Simulation summary

* NbSe2Cl2, sheet, -1% uniaxial strain in its plane, at right angles to a shortest lattice vector: HSE06 calculated lowest direct band-gap energy E_dir 2.198 eV, E_strain 0.827 meV per atom, 2D uniaxial stress σ (positive in tension) -0.610 N/m
* tungsten mononitride [#186], +1.6% (0001) biaxial strain, out-of-plane dimension fixed: r2SCAN avg. NN distance r_NN 2.185 Å, minimum distance from N to its nearest neighbors 2.166 Å, longest N–neighbour distance in the first coordination sphere 2.258 Å
* BaRu₂SnO₆ [#123]: r2SCAN formation energy from the elements -1.5 eV atom⁻¹
* Gd2CN2O2 [P-3m1]: HSE06 calculated band gap 5.0 eV
* Al₇P₆Sb [#8], +0.75% uniaxial strain parallel to [010]: BEEF-vdW harmonic mean of the directional hole effective masses 0.376 m0
* AlCu₅ [#10]: PBEsol average nearest-neighbor distance at the 12-coordinate Al site 2.569 Å
* Cd₃ZnTe₄ [#160]: Stillinger-Weber (force field) V/N 32 A^3/atom
* rock-salt niobium monocarbide [#225], under +1.12% shear between [110] and [001]: HSE06 E_strain 0.958 meV per atom, τ 2.363 GPa
* BiOI, sheet, +0.75% biaxial strain in its plane: PBEsol effective mass of electrons 0.18 m0
* PtCu₆Tl [#187]: PBEsol V/N 13 A^3/atom
* Hf4CO [Cmmm]: SevenNet-0 (machine-learned potential) V/N 16 A^3/atom
* SrCa₂As₂ [#164]: SevenNet-0 (machine-learned potential) (remark: without LO-TO splitting) maximum zone-center phonon frequency (no LO-TO splitting) 190 cm^-1
* tin(II) telluride [#62]: PBEsol V/N 30 A^3/atom [measured: SnTe (Fm-3m): volume 31.55 Å³/atom (diffraction)]
* In2Cu3SnSb3 [Cm], +3% uniaxial strain along [010], other dimensions held: PBEsol (remark: doubtful) N(E) within ~0.2 eV of E_F 0.463 states/eV per atom, E_strain 4.855 meV per atom
* PbHgSe2 [Pmc21]: PBEsol (remark: without LO-TO splitting) maximum zone-center phonon frequency (no LO-TO splitting) 182 cm^-1
* MgAg₂SnTe₄ [#39]: PBEsol V/N 33 A^3/atom
* Al₆NP₄As [#156], under 8 GPa: HSE06 V/N 18 A^3/atom
* LuZrBi [#129]: LDA (VWN) N(E) within ~0.2 eV of E_F 0.841 states/eV per atom
* V₄Ni₃ [#191]: r2SCAN+rVV10 V/N 12 A^3/atom
* Ag₈Sn [#139]: PET-OMAD-S (machine-learned potential) V/N 17 A^3/atom
* body-centered tetragonal niobium dioxide [#88]: PBEsol (remark: without LO-TO splitting) maximum zone-center phonon frequency (no LO-TO splitting) 747 cm^-1
* Bi₂S₂Te [#139]: rMS-RPBEl N(E) within ~0.2 eV of E_F 0.371 states/eV per atom
* SrLiBi [#187]: PBEsol formation energy from the elements -0.8 eV atom⁻¹
* Mg2ZnO3 [I4/mmm], -0.5% biaxial strain in the (100) plane: PBEsol calculated lowest direct band-gap energy E_dir 3.351 eV
* Mn₃Fe₆Ni₄Pt₂ [#2]: PBEsol (remark: doubtful) N(E) within ~0.4 eV of E_F 1.320 states/eV per atom, spin polarisation in the vicinity of the Fermi level -10.03 %, largest single-site spin moment (m_max) 1.695 Bohr magnetons
* Ge₂H₁₂Ga₂N₂ [#14]: r2SCAN+rVV10 formation energy from the elements -0.1 eV atom⁻¹
* Mo₂O₂ICl₇ [#1], (100) in-plane biaxial strain of -0.75%: r2SCAN+rVV10 V/N 24 A^3/atom
* Ge₂Zn₂SeTe₃ [#156], same cell size and shape as Sn₂Zn₂SeTe₃: HSE06 calculated lowest direct band-gap energy E_dir 0.669 eV
* SrGeTe2 [P4/mmm]: PBEsol formation energy from the elements -0.8 eV atom⁻¹
* elpasolite Cs₂NaInF₆: HSE06 calculated band gap 7.8 eV
* Ba₂Mg₂Sb₃ [#12], +0.5% uniaxial strain parallel to [001]: PET-OMat-S (machine-learned potential) V/N 35 A^3/atom
* Zn₃Al₄Ga [#166]: PBEsol+D3(BJ) N(E) within ~0.2 eV of E_F 0.342 states/eV per atom